Q: What does r2SCAN0 give for enargite-type Cu3PS4?
A: The ΔHf is -0.5 eV atom⁻¹.

Q: What does r²SCAN give for orthorhombic Li2GeO3 [Cmc2_1, #36]?
A: The ΔHf is -2.1 eV atom⁻¹.

Q: What does rVV10 give for cementite-type Pd3Si?
A: The ΔHf is -0.5 eV atom⁻¹.
Experiment gives it a formation enthalpy of -253 kJ/mol (298 K).

Q: What does RPA give for orthorhombic RuGa2 [Fddd, #70] (structure relaxed at the r²SCAN level)?
A: The ΔHf is -0.5 eV atom⁻¹.
In experiments on RuGa2 (Fddd), the formation enthalpy is -123 kJ/mol, or -0.4249 eV/atom (powder, high-temperature direct synthesis calorimetry).

Task: estimate the r2SCANh result for GdAs [Fm-3m].
Answer: ΔHf -1.8 eV atom⁻¹
Measurements on GdAs (Fm-3m) find a formation enthalpy of -74.4 kcal/mol (NaCl structure).

Q: What does vdW-DF-cx give for monoclinic Cu2GeS3 [Cc, #9]?
A: The ΔHf is -0.4 eV atom⁻¹.
In the lab, it shows a formation enthalpy of -213.7 kJ/mol (298 K, EMF).

Q: What does r²SCAN give for orthorhombic PdS2 [Pbca]?
A: The ΔHf is -0.3 eV atom⁻¹.
Experiment gives PdS2 (Pbca) a formation enthalpy of -81 kJ/mol (298 K, thermochemical tables).

Task: estimate the HSEsol result for 2H-MoSe2 [P63/mmc].
Answer: ΔHf -0.8 eV atom⁻¹
Experimentally, it has a formation enthalpy of -234.4 kJ/mol (298 K, fluorine combustion calorimetry).